Simulation summary

Ga3ZnLa (I4mm, #107) was studied in DFT-PBEsol (remark: doubtful), where its c-axis Drude plasma frequency equals 2.982 eV. Mg4HgCdS6 (P3m1, #156) was studied in DFT-PBEsol, where its bulk modulus equals 58 GPa. TiCdTeO6 (P312, #149) was studied in SevenNet-0 (machine-learned potential), where its lowest Γ-point phonon frequency excluding acoustic modes (imaginary reported as negative) equals 83.86 cm⁻¹. rock-salt CrC ((110)-plane biaxial strain: -1.6%) was studied in DFT (r2SCAN), where its density of states N(E) averaged over approximately EF ± 0.2 eV equals 0.507 states/eV per atom, its ⟨vF⟩ equals 2.698 10⁵ m/s, its spin polarization near the Fermi level equals 72.54 %, its largest local spin magnetic moment μ_spin equals 1.970 μB, its E(ε) − E(0) equals 6.632 meV/atom and its average in-plane stress (σxx + σyy)/2 (tensile > 0) equals -7.867 GPa. Within TPSS, CdHgSTe (Pmm2) is found to have a cell volume per atom of 31.3 Å³/atom. A15 V3Ge (Pm-3n, #223) was studied in rVV10, where its cell volume per atom equals 13.7 Å³/atom. As measured, it has a volume of 13.69 Å³/atom (diffraction). Within DFT (r2SCAN), L12 Co3Cr (Pm-3m, #221) is found to have a lowest Γ-point phonon frequency excluding acoustic modes (imaginary reported as negative) of 216.9 cm⁻¹. Within r2SCAN+D3(BJ)-ATM, MgAg2GeS4 (I-4) is found to have a calculated lowest direct band-gap energy E_dir of 1.769 eV. HfTlS2Cl (P21/m, #11) (+3% uniaxial deformation along [010], cell otherwise fixed) was studied in DFT (r2SCAN), where its E(ε) − E(0) equals 6.645 meV/atom and its uniaxial stress (+ tensile, − compressive) equals 2.593 GPa. Ga6AsP3Sb2 (P1) was studied in LMBJ, where its calculated E_gap equals 1.34 eV. HgTi8 (I4/mmm, #139) was studied in hybrid DFT (HSE06), where its density of states N(E) averaged over approximately EF ± 0.2 eV equals 0.612 states/eV per atom. spinel Ni2GeO4 was studied in mBEEF, where its total magnetic moment per atom equals 0.57 Bohr magnetons per atom. AlIrZrMg (F-43m, #216) was studied in DFT (LDA), where its directional harmonic mean hole mass ⟨1/mh*⟩⁻¹ equals 0.609 m0, its GH equals 66.56 GPa, its E_VRH equals 175.1 GPa, its C11 equals 202.8 GPa and its C12 equals 135.9 GPa. V3W2C5 (P-6m2, #187) was studied in DFT (LDA), where its cell volume per atom equals 9.5 Å³/atom. MgTiIrAl (F-43m) (+2.4% biaxial strain in the (001) plane, other dimensions held) was studied in MACE-MPA-0 (machine-learned potential), where its E(ε) − E(0) equals 17.81 meV/atom and its average in-plane stress (σxx + σyy)/2 (tensile > 0) equals 7.305 GPa. ordered Si0.5Ge0.1Sn0.4 (R3m, #160) was studied in rev-vdW-DF2, where its E_f equals 0.14 eV/atom. Zn6Zr (Fm-3m, #225) was studied in MS-PBEl (remark: doubtful), where its density of states N(E) averaged over approximately EF ± 0.2 eV equals 0.822 states/eV per atom. ZnHgCdMg2Te5 (Cm, #8) was studied in SevenNet-l3i5 (machine-learned potential), where its E_f equals -0.57 eV/atom. W2B (I4/mcm, #140) was studied in DFT-PBEsol, where its cell volume per atom equals 12.1 Å³/atom. As measured, it has a volume of 12.26 Å³/atom (diffraction). In2TlCsCl4 (P2/m, #10) was studied in DFT-PBEsol, where its cell volume per atom equals 33.5 Å³/atom. BaSi6N8O (Imm2, #44) (9 GPa) was studied in HSE06+BSE, where its binding energy E_bind of the lowest momentum-direct exciton equals 0.624 eV and its n_BSE(589 nm) equals 2.101. Within DFT (r2SCAN), SnCu3 (P63/mmc, #194) ((11-20)-plane biaxial strain: +3%) is found to have a lowest Γ-point phonon frequency excluding acoustic modes (imaginary reported as negative) of 86.51 cm⁻¹. PdZrGeSi (Pmn21, #31) was studied in PBEsol+DMFT, where its highest long-lived on-site d-electron moment in the paramagnetic (PM) phase equals 0.025 μB, its largest instantaneous d-shell magnetic moment equals 0.765 μB and its mass enhancement m*/m equals 1.005. ordered GeS1.5Te0.5 (Pm, #6) was studied in r2SCAN+D3(BJ), where its density of states N(E) averaged over approximately EF ± 0.2 eV equals 0.237 states/eV per atom.